At the r²SCAN level, Ga replacing Al (next to 6 Al, 6 Ni and 1 Pt) in PtNi3Al4 in R3 (25% Ga-doped) shows a density of states within about 0.4 eV of the Fermi energy of 0.252 states/eV per atom.

At the vdW-DF level, Ti2VN3 in I4/mmm shows an E_f of -1.71 eV/atom.

At the HSE level, the (110) surface plane of zinc-blende Sn0.5Ge0.5 (6.5 Å thick hydrogen-passivated film) shows a theoretical band gap of 1.67 eV.

According to r²SCAN+D3(BJ), the (010) surface plane of ordered Zr0.25Ti0.75N in C2/m (film thickness 4.6 Å) has a density of states within about 0.2 eV of the Fermi energy of 0.491 states/eV per atom.

At the GGA-PBE level, the (110) surface plane of B2 FeAl (film thickness 10.2 Å) shows a γ_surf of 1.89 J/m².

According to PBE+D3(BJ), an isolated sheet of HfSnSe4 in C2/m (2 ML) has a density of states within about 0.2 eV of the Fermi energy of 0.213 states/eV per atom.

According to r²SCAN, fluorite-type CoSi2 in Fm-3m has a mean atomic volume of 12.5 Å³/atom. When it is measured, the volume is 12.87 Å³/atom (diffraction).

At the PET-OMat-S (machine-learned potential) level, HfTaB4 in Immm shows a transverse wave speed cT in a polycrystalline solid of 4.416 km/s and a Debye temperature from elastic constants of 682.2 K.